First-principles data

Q: What does HSE give for InSn7 in I-42m?
A: The atomic volume is 27 Å^3/atom.

Q: What does HSE give for NaSrP in R$\bar{3}$m?
A: The calculated E$_g$^dir is 1.549 eV.

Q: What does GLLB-SC give for zincblende MgTe (uniaxially strained by -1.2% along [110])?
A: The calculated bandgap energy is 4.4 eV.
Experimentally, unstrained MgTe (F-43m) has a band gap of 3.6 eV.

Q: What does HSE give for InGaS2 in Pmn21?
A: The calculated bandgap energy is 2.8 eV.

Task: estimate the LDA result for HfZr3STe7 in P3m1.
Answer: calculated bandgap energy 0.0 eV

Q: What does HSE give for cubic InP in F$\bar{4}$3m ((110) biaxial strain, ε = -1%)?
A: The calculated E$_g$^dir is 1.399 eV, the energy relative to the unstrained structure is 2.223 meV per atom and the mean biaxial stress (tension positive) is -1.395 GPa.
As measured, unstrained InP (F-43m) has a band gap of 1.29 eV (298 K).

Q: What does GGA-PBEsol give for CdZn$_5$S$_4$Se$_2$ in P3m1 (applied [0001]–[11$\bar{2}$0] shear of +2.25%)?
A: The static dielectric constant ε$_0$ is 10.

Task: estimate the HSE06+D3(BJ) result for AgHSe in Aem2 (+2% biaxial strain in the (100) plane) (remark: doubtful: it relaxed to a cell whose proportions differ from the given one's by over 8%).
Answer: calculated E$_g$^dir 2.642 eV, energy relative to the unstrained structure 0.732 meV per atom and mean biaxial stress (tension positive) 0.277 GPa

Task: estimate the r²SCAN result for ScNiAs in F$\bar{4}$3m (lattice fixed to that of ScPdAs).
Answer: minimum optical phonon frequency ω$_{min}$ at the Γ point (imaginary modes negative) 145.2 1/cm

Q: What does rVV10 give for Sn$_4$S$_5$Te$_3$ in P3m1 (remark: without LO-TO splitting)?
A: The highest phonon wavenumber at q = 0 (without LO–TO splitting) is 294 1/cm.

Q: What does HSE give for SrZrF$_6$ in Fm$\bar{3}$m?
A: The calculated E$_g$^dir is 9.353 eV.

Q: What does HSE give for YAuAg in Cmcm?
A: The calculated bandgap energy is 0.0 eV.